Computed values

Ir₂RhAl₃ (space group Cmmm), (001)-plane biaxial strain: +2% by r2SCAN meta-GGA → unit-cell edge length a 4.310 angstrom, b 12.93 angstrom, cell length c 2.942 angstrom, D_calc 11.51 g/cm3, mean NN distance 2.605 angstrom, minimum first-shell coordination distance d_min of Ir 2.608 angstrom
Al₂SSe₂ (space group Cc), (010)-plane biaxial strain: -1% by r2SCAN meta-GGA → unit-cell edge length a 11.54 angstrom, b 6.681 angstrom, cell length c 7.288 angstrom, D_calc 3.373 g/cm3, mean NN distance 2.278 angstrom, minimum first-shell coordination distance d_min of Se 2.415 angstrom
BeIn₂SnAs₂P₂ (space group C2) by HSE06 hybrid DFT → unit-cell edge length a 12.93 angstrom, b 5.730 angstrom, cell length c 5.726 angstrom, D_calc 4.959 g/cm3, mean NN distance 2.358 angstrom, lattice angle β of the conventional cell 116.0 degrees
IrGeTe₄ (space group P1̄) by GGA-PBEsol → unit-cell edge length a 4.028 angstrom, b 6.729 angstrom, cell length c 6.766 angstrom, D_calc 8.504 g/cm3, mean NN distance 2.669 angstrom, average nearest-neighbor distance around Ge (CN = 6) 2.808 angstrom
Y₂Fe₂CSi₂ (space group C2/m), 3 GPa by r2SCAN meta-GGA → unit-cell edge length a 10.46 angstrom, b 3.893 angstrom, cell length c 6.683 angstrom, D_calc 5.668 g/cm3, mean NN distance 2.130 angstrom, minimum first-shell coordination distance d_min of Y 2.548 angstrom
LaCuOTe (space group P4/nmm) by HSE06 hybrid DFT → unit-cell edge length a 4.175 angstrom, cell length c 9.433 angstrom, D_calc 6.989 g/cm3, mean NN distance 2.530 angstrom; vs expt.: a = 4.181, c = 9.342 Å (Rietveld refinement of powder diffraction)
LiZnInSe₃ (space group P1) by HSE06 hybrid DFT → unit-cell edge length a 13.76 angstrom, b 4.126 angstrom, cell length c 5.885 angstrom, D_calc 4.661 g/cm3, mean NN distance 2.485 angstrom, average nearest-neighbor distance around Zn (CN = 4) 2.482 angstrom
Al₄PAs₂Sb (space group P4̄2m), -1.2% [110] uniaxial strain by r2SCAN meta-GGA → unit-cell edge length a 5.720 angstrom, cell length c 5.779 angstrom, D_calc 3.606 g/cm3, mean NN distance 2.448 angstrom, minimum first-shell coordination distance d_min of Al 2.408 angstrom, d_max from Al to its first coordination shell 2.596 angstrom
ZnSnP₂ (space group P4̄m2), 4 GPa by r2SCAN meta-GGA → unit-cell edge length a 3.941 angstrom, cell length c 5.535 angstrom, D_calc 4.754 g/cm3, mean NN distance 2.371 angstrom, minimum first-shell coordination distance d_min of Sn 2.487 angstrom, d_max from Sn to its first coordination shell 2.487 angstrom; vs expt.: ZnSnP2 (chalcopyrite, I-42d) at ambient pressure: density 4.527 g/cm³ (X-ray)
chalcopyrite CuBSe₂, +1.5% [110] uniaxial strain by r2SCAN meta-GGA → unit-cell edge length a 5.327 angstrom, cell length c 9.592 angstrom, D_calc 5.668 g/cm3, mean NN distance 2.162 angstrom, minimum first-shell coordination distance d_min of Cu 2.383 angstrom, d_max from Cu to its first coordination shell 2.399 angstrom
CdPtSn₂O₆ (space group Cmmm) by r2SCAN meta-GGA → unit-cell edge length a 7.491 angstrom, b 10.35 angstrom, cell length c 3.247 angstrom, D_calc 8.454 g/cm3, mean NN distance 2.066 angstrom, minimum first-shell coordination distance d_min of O 2.003 angstrom
pyroxene-type BiGaO₃, (010)-plane biaxial strain: +0.75% by r2SCAN meta-GGA → unit-cell edge length a 5.472 angstrom, b 5.108 angstrom, cell length c 10.04 angstrom, D_calc 7.729 g/cm3, mean NN distance 1.918 angstrom, minimum first-shell coordination distance d_min of Ga 1.849 angstrom; vs expt.: BiGaO3 (Pcca): a = 5.416, b = 5.133, c = 9.937 Å (time-of-flight neutron powder diffraction, on the paper's own axes)
black P (space group Cmce) by r2SCAN+D3(BJ) → unit-cell edge length a 3.296 angstrom, b 10.62 angstrom, cell length c 4.443 angstrom, D_calc 2.648 g/cm3, mean NN distance 2.208 angstrom, minimum first-shell coordination distance d_min of P 2.208 angstrom; vs expt.: a = 3.313, b = 10.473, c = 4.374 Å (orthorhombic black phosphorus (A17), neutron powder diffraction, on the paper's own axes), density 2.7 g/cm³ (black, 293 K)
SnSi₆C (space group P4̄2m), (001)-plane biaxial strain: +2.4% by r2SCAN meta-GGA → unit-cell edge length a 5.469 angstrom, cell length c 5.123 angstrom, D_calc 3.242 g/cm3, mean NN distance 2.185 angstrom, minimum first-shell coordination distance d_min of Sn 2.523 angstrom, d_max from Sn to its first coordination shell 2.523 angstrom
NaAg2AlF6 (space group R-3) by r2SCAN meta-GGA → unit-cell edge length a 5.624 angstrom, cell length c 13.55 angstrom, D_calc 5.096 g/cm3, mean NN distance 1.972 angstrom
Hg₅Se₂Te₃ (space group R3m), +0.75% [11̄00] uniaxial strain by r2SCAN meta-GGA → unit-cell edge length a 4.563 angstrom, cell length c 55.45 angstrom, D_calc 7.736 g/cm3, mean NN distance 2.756 angstrom, minimum first-shell coordination distance d_min of Se 2.671 angstrom, d_max from Se to its first coordination shell 2.744 angstrom
Ag₃Tl₂BiO₆ (space group C2/m), (100)-plane biaxial strain: -0.8% by HSE06 hybrid DFT → unit-cell edge length a 6.100 angstrom, b 10.43 angstrom, cell length c 6.615 angstrom, D_calc 8.535 g/cm3, mean NN distance 2.128 angstrom, minimum first-shell coordination distance d_min of Tl 2.271 angstrom
NaAlPb₂O₆ (space group R3) by HSE06 hybrid DFT → unit-cell edge length a 5.383 angstrom, cell length c 14.46 angstrom, D_calc 7.693 g/cm3, mean NN distance 1.997 angstrom, average nearest-neighbor distance around Pb (CN = 6) 2.184 angstrom
GeBiF₅ (space group C2/c) by GGA-PBEsol (remark: doubtful) → unit-cell edge length a 9.287 angstrom
chalcopyrite ZnSnSb₂ by r2SCAN meta-GGA → unit-cell edge length a 6.311 angstrom, cell length c 12.67 angstrom, D_calc 5.628 g/cm3, mean NN distance 2.692 angstrom, minimum first-shell coordination distance d_min of Sb 2.645 angstrom, d_max from Sb to its first coordination shell 2.834 angstrom; vs expt.: a = 6.273, c = 12.546 Å (chalcopyrite, 298 K), density 5.752 g/cm³ (chalcopyrite, X-ray)
TaW₇ (space group P4/mmm) by r2SCAN meta-GGA → unit-cell edge length a 4.496 angstrom, cell length c 6.375 angstrom, D_calc 18.91 g/cm3, mean NN distance 2.752 angstrom
SrRuCoAs₂ (space group I4̄m2) by r2SCAN meta-GGA → unit-cell edge length a 3.968 angstrom, cell length c 12.12 angstrom, D_calc 6.920 g/cm3, mean NN distance 2.555 angstrom
NiPtAl₂ (space group P4/mmm), -1.6% [001] uniaxial strain by r2SCAN meta-GGA → unit-cell edge length a 4.087 angstrom, cell length c 3.156 angstrom, D_calc 9.693 g/cm3, mean NN distance 2.582 angstrom, minimum first-shell coordination distance d_min of Pt 2.582 angstrom, d_max from Pt to its first coordination shell 3.156 angstrom
CsBeAs (space group C2/m) by r2SCAN meta-GGA → unit-cell edge length a 14.15 angstrom, b 3.876 angstrom, cell length c 6.695 angstrom, D_calc 4.100 g/cm3, mean NN distance 2.661 angstrom, lattice angle β of the conventional cell 106.9 degrees
L21 ZrCu₂In by GGA-PBEsol → unit-cell edge length a 6.346 angstrom, D_calc 8.658 g/cm3, mean NN distance 2.748 angstrom, minimum first-shell coordination distance d_min of Zr 2.748 angstrom, d_max from Zr to its first coordination shell 2.748 angstrom; vs expt.: a = 6.37 Å (diffraction)
Co2AlSi2 (space group P-3m1) by r2SCAN meta-GGA → unit-cell edge length a 3.893 angstrom, cell length c 4.583 angstrom, D_calc 5.548 g/cm3, mean NN distance 2.270 angstrom, minimum first-shell coordination distance d_min of Al 2.367 angstrom, d_max from Al to its first coordination shell 2.367 angstrom
delafossite PdCoO2 (space group R-3m), -1.6% biaxial strain in the (10-10) plane by r2SCAN meta-GGA → unit-cell edge length a 2.843 angstrom, cell length c 17.47 angstrom, D_calc 8.162 g/cm3, mean NN distance 1.900 angstrom, minimum first-shell coordination distance d_min of O 1.877 angstrom, d_max from O to its first coordination shell 1.971 angstrom; vs expt.: unstrained PdCoO2 (3R delafossite, R-3m): a = 2.83, c = 17.73 Å (300 K)
Sc3Zr (space group Cmmm) by r2SCAN meta-GGA → unit-cell edge length a 6.486 angstrom, b 9.250 angstrom, cell length c 3.229 angstrom, D_calc 3.875 g/cm3, mean NN distance 3.229 angstrom
In₅PSb₄ (space group R3m) by r2SCAN meta-GGA → unit-cell edge length a 4.547 angstrom, cell length c 55.72 angstrom, D_calc 5.453 g/cm3, mean NN distance 2.750 angstrom
In₃AlN₃As (space group Pm) by GGA-PBEsol → unit-cell edge length a 5.587 angstrom, b 3.500 angstrom, cell length c 7.059 angstrom, D_calc 5.878 g/cm3, mean NN distance 2.090 angstrom, lattice angle β of the conventional cell 91.89 degrees
Cd2Zn3S2Te3 (space group R3m) by r2SCAN meta-GGA → unit-cell edge length a 4.249 angstrom, cell length c 52.32 angstrom, D_calc 5.285 g/cm3, mean NN distance 2.551 angstrom
ScZr₄In (space group Cmmm) by GGA-PBEsol → unit-cell edge length a 4.372 angstrom, b 14.12 angstrom, cell length c 4.280 angstrom, D_calc 6.596 g/cm3, mean NN distance 3.059 angstrom